Task: estimate the r2SCAN+rVV10 result for CdAl₂SnN₄ (space group Pc, no. 7).
Answer: bulk modulus 174 GPa

Task: estimate the r²SCAN result for MgTa₂O₆ (space group P3̄1m, no. 162).
Answer: bulk modulus 138 GPa
When MgTa2O6 (P42/mnm) is measured, the bulk modulus is 205.8 GPa (powder, high-pressure synchrotron X-ray diffraction).

Task: estimate the r²SCAN result for Ca₃Co₄Si₄ (space group I4̄3m, no. 217).
Answer: shear modulus 62 GPa and Young's modulus 158 GPa

Task: estimate the the study of doping limits (r2SCAN, against HSE06's band edges) result for Cd4ZnS5 (space group R3m).
Answer: n-type doping limit below the conduction-band bottom -0.54 eV, p-type doping limit above the valence-band top 0.00 eV and lower doping limit -0.54 eV

Q: What does r²SCAN give for SrRh₃O₆ (space group C2/m, no. 12) (remark: the magnetic order is undecided)?
A: The largest atomic moment is 0.23 μB, the magnetisation is 0.05 T, the size of the spin polarisation at Fermi level is 14 % and the lead of parallel spins over the best other order is 0.0 meV per magnetic atom.

Q: What does r2SCAN+rVV10 give for Sr4BeSb2Te2 (space group P42/mmc)?
A: The net moment is 0.00 μB/atom.

Q: What does r2SCAN+rVV10 give for In₂Ga₄SeS₅(0 1 0) surface (space group Cc, no. 9)?
A: The surface energy is 0.83 J/m2.

Task: estimate the RPBE result for the (010) surface of ZnGa5HfN7 (space group Cm).
Answer: adsorption energy of whole CH4 in RPBE -0.18 eV